Simulation summary

According to a learned potential, in random cells that it relaxed and DFT didn't, the potassium scandium zirconium oxide K3Sc3Zr2O10 in Cmcm, no. 63 (pair: Sc Zr) has an ordering energy by a learned potential, in cells that it relaxed and DFT didn't of 16 meV per atom. According to r²SCAN, wurtz-kesterite SnZnLi2S4 has a volume of 21.4 Å³/atom. At the a study of an altermagnet's splitting in HSE06 (with r²SCAN+U+rVV10's k-mesh correction) level, titanium dibromide in Fd-3m, no. 227 (remark: from a coarse k-mesh) shows a mean altermagnetic splitting in HSE06 of 0.028 eV. According to HSE06, chalcopyrite-type BeSiP2 has a calculated band gap of 1.87 eV. According to r²SCAN+rVV10, the lanthanum gadolinium lead carbide La4Gd2Pb2C in I4/mmm, no. 139 has a volume of 28.6 Å³/atom. According to r²SCAN, Re6Al3As in P4/nmm has a formation energy of -0.21 eV/atom. According to r²SCAN+rVV10, Eu8Cl15F in Pm, no. 6 has a formation energy of -2.90 eV/atom. Experimentally, LiEuH3 (Pm-3m) has a volume of 10.87 Å³/atom (diffraction). At the HSE06 level, LiEuH3 in Pm-3m shows a volume of 10.6 Å³/atom. According to r²SCAN+rVV10, the thallium yttrium selenide TlYSe2 in R-3m, no. 166 has an energy to give off solid Se of 1.90 eV per atom and a mass that the first step gives off as Se of 8.8 %. According to PBE, the Ti-Cu compound Ti2Cu3 in P4/nmm, no. 129 has a largest atomic moment of 0.31 μB, a magnetisation of 0.00 T, a size of the spin polarisation at Fermi level of 0.0 % and a lead of parallel spins over the best other order of -3 meV per magnetic atom. According to r²SCAN+U, CoLiBO3 in P-1, no. 2 has a volume of 9.7 Å³/atom. According to HSE06, the rubidium indium tungsten oxide RbInW2O8 in P-3m1, no. 164 has a calculated least direct gap of 6.43 eV, a density of 4.94 g/cm³ and an energy above competing phases of -26 meV/atom.